Calculated properties

1. NbW2S6, sheet, +2.4% uniaxial strain along a shortest lattice vector: DFT (LDA) lattice constant a 3.263 angstrom, b-axis lattice constant 16.48 angstrom, average distance from each atom to its closest neighbor 2.386 angstrom, vertical distance between the top and bottom atoms 3.086 angstrom, distance from niobium to the closest atom in its first coordination shell 2.430 angstrom, distance from niobium to the furthest atom in its first coordination sphere 2.441 angstrom
2. WSe$_{2}$ (tungsten(IV) selenide), ultrathin sheet: DFT-PBE lattice constant a 3.318 angstrom, average distance from each atom to its closest neighbor 2.548 angstrom, vertical distance between the top and bottom atoms 3.359 angstrom
3. Zn2PCl (space group P3m1), +3% biaxial strain in the (0001) plane: PBE+D3(BJ) lattice constant a 4.078 angstrom, cell parameter along the c axis 6.427 angstrom, mass per unit volume 3.536 g/cm³, average distance from each atom to its closest neighbor 2.368 angstrom, distance from zinc to the closest atom in its first coordination shell 2.259 angstrom, distance from zinc to the furthest atom in its first coordination sphere 2.594 angstrom
4. YSc4InN6 (space group Cm), -1% biaxial strain in the (100) plane: DFT-r2SCAN lattice constant a 14.26 angstrom, b-axis lattice constant 3.230 angstrom, cell parameter along the c axis 6.447 angstrom, mass per unit volume 5.363 g/cm³, average distance from each atom to its closest neighbor 2.248 angstrom, distance from nitrogen to the closest atom in its first coordination shell 2.218 angstrom
5. CsO (caesium peroxide) (space group Immm, No. 71): DFT-PBEsol lattice constant a 4.289 angstrom, b-axis lattice constant 6.359 angstrom, cell parameter along the c axis 7.446 angstrom, mass per unit volume 4.870 g/cm³, average distance from each atom to its closest neighbor 2.205 angstrom, distance from cesium to the closest atom in its first coordination shell 2.916 angstrom [experimental value: a = 4.322 Å (experimental cell quoted beside DFT, on the paper's own axes), density = 4.7 g/cm³ (orthorhombic)]
6. GaAlO3 (space group Cm), -1% biaxial strain in the (001) plane: DFT-PBEsol lattice constant a 11.92 angstrom, b-axis lattice constant 2.954 angstrom, cell parameter along the c axis 5.772 angstrom, mass per unit volume 4.871 g/cm³, average distance from each atom to its closest neighbor 1.823 angstrom, distance from oxygen to the closest atom in its first coordination shell 1.774 angstrom
7. RuCoPtAg (space group Pmmm, No. 47), external pressure of 1.5 GPa: DFT-PBEsol lattice constant a 3.728 angstrom, b-axis lattice constant 3.824 angstrom, cell parameter along the c axis 3.910 angstrom, mass per unit volume 13.79 g/cm³, average distance from each atom to its closest neighbor 2.670 angstrom, distance from ruthenium to the closest atom in its first coordination shell 2.670 angstrom
8. Ge$_{2}$N$_{2}$O (space group Cmc2$_{1}$, No. 36), -2.4% (100) biaxial strain: DFT-PBE lattice constant a 9.559 angstrom, b-axis lattice constant 5.709 angstrom, cell parameter along the c axis 5.068 angstrom, mass per unit volume 4.545 g/cm³, average distance from each atom to its closest neighbor 1.812 angstrom, distance from oxygen to the closest atom in its first coordination shell 1.793 angstrom [experimental value: Ge2N2O (Cmc21): a = 9.312, b = 5.755, c = 5.105 Å (time-of-flight neutron diffraction, on the paper's own axes)]
9. In$_{5}$GaSb$_{6}$ (space group C2/m, No. 12): DFT-r2SCAN lattice constant a 13.33 angstrom, b-axis lattice constant 6.072 angstrom, cell parameter along the c axis 8.622 angstrom, mass per unit volume 6.915 g/cm³, average distance from each atom to its closest neighbor 2.962 angstrom, angle between the a and c axes of the conventional cell 108.9 °
10. CdZn$_{3}$S$_{4}$ (space group P3m1, No. 156), -1.5% (0001) biaxial strain: DFT-PBEsol lattice constant a 3.800 angstrom, cell parameter along the c axis 25.76 angstrom, mass per unit volume 4.504 g/cm³, average distance from each atom to its closest neighbor 2.331 angstrom, distance from sulfur to the closest atom in its first coordination shell 2.302 angstrom, distance from sulfur to the furthest atom in its first coordination sphere 2.500 angstrom
11. As$_{4}$Se$_{3}$S$_{3}$, ultrathin sheet, uniaxial strain of +1% parallel to the shortest primitive vector: DFT-PBE (remark: doubtful) lattice constant a 4.579 angstrom
12. Hf3ZrO8 (space group P-4m2), -1% biaxial strain in the (001) plane: DFT-PBE lattice constant a 3.571 angstrom, cell parameter along the c axis 10.52 angstrom, mass per unit volume 9.342 g/cm³, average distance from each atom to its closest neighbor 2.069 angstrom, distance from oxygen to the closest atom in its first coordination shell 2.068 angstrom, distance from oxygen to the furthest atom in its first coordination sphere 2.070 angstrom